- zinc blende ZnS [F4̄3m, No. 216]: PET-MAD-S 1.6 (machine-learned potential) average volume per atom 19.6 Å3/atom [experimental value: volume = 19.84 Å³/atom (diffraction)]
- rock salt yttrium monosulfide [Fm3̄m, No. 225], +1.6% biaxial strain parallel to (001): DFT (r2SCAN) average volume per atom 21.7 Å3/atom [experimental value: unstrained YS (Fm-3m): volume = 20.65 Å³/atom (diffraction)]
- D022 titanium trialuminide, at 6 GPa: DFT (PBEsol) average volume per atom 14.8 Å3/atom
- TlYS2 [R-3m]: PET-OMAD-S (machine-learned potential) isotropic average of the lattice thermal conductivity tensor at 300 K 1.766 W/mK, lattice thermal conductivity perpendicular to the c axis at 300 K 2.097 W/mK, lattice thermal conductivity in the c direction at 300 K 1.104 W/mK, isotopically pure lattice thermal conductivity κ_pure at 300 K, averaged over x, y and z 1.772 W/mK
- ScInN2 [P4/mmm], 1 + 1 superlattice: DFT (r2SCAN) (remark: doubtful) direction-averaged hole mass mh (harmonic mean) 0.534 m0
- β-silver iodide, at 2 GPa: DFT (PBEsol) lowest zone-center optical phonon frequency (negative if imaginary) 11.49 cm-1
- cubic calcium fluoride: TPSS direction-averaged hole mass mh (harmonic mean) 1.961 m0
- PtCu₃ [Pm3̄m, No. 221], -1.2% [001] uniaxial strain: MEAM (force field) (remark: without LO-TO splitting) maximum zone-center phonon frequency (no LO-TO splitting) 204 cm-1